Simulation summary

monoclinic Ga$_{2}$In$_{6}$Se$_{5}$Te$_{3}$ in Pm, under biaxial strain of -2% in the (001) plane
functional: r2SCAN+D3(BJ)
volume: 29.9 Å³ per atom

tetragonal GaO$_{6}$SbSr$_{2}$ in P4/mmm
functional: MACE-MPA-0 (machine-learned potential)
volume: 12.9 Å³ per atom

trigonal MoS$_{7}$SeW$_{3}$ in P3m1
functional: MACE-MPA-0+D3(BJ) (machine-learned potential)
volume: 18.2 Å³ per atom

trigonal CIn$_{2}$S in P3m1, under biaxial strain of +2% in the (0001) plane
functional: GGA-PBEsol
volume: 21.2 Å³ per atom

orthorhombic Ag$_{2}$F$_{5}$LiNa$_{2}$ in Imm2, P = 3 GPa
functional: PET-OMat-S (machine-learned potential)
volume: 12.8 Å³ per atom

hexagonal tin antimonide (SnSb) in P6/mmm, P = 1.5 GPa
functional: PET-OMat-S (machine-learned potential)
volume: 28.2 Å³ per atom
measured: SnSb (Fm-3m) at ambient pressure: volume 28.79 Å³/atom (diffraction)

cubic CaGeO$_{6}$Ti$_{2}$ in Fm$\bar{3}$m, P = 3 GPa
functional: CHGNet 0.3.0 (machine-learned potential)
volume: 11.4 Å³ per atom

Ga2CS in P3m1, +1.2% biaxial strain in the (10-10) plane
functional: PET-MAD-S 1.6 (machine-learned potential)
volume: 16.3 Å³ per atom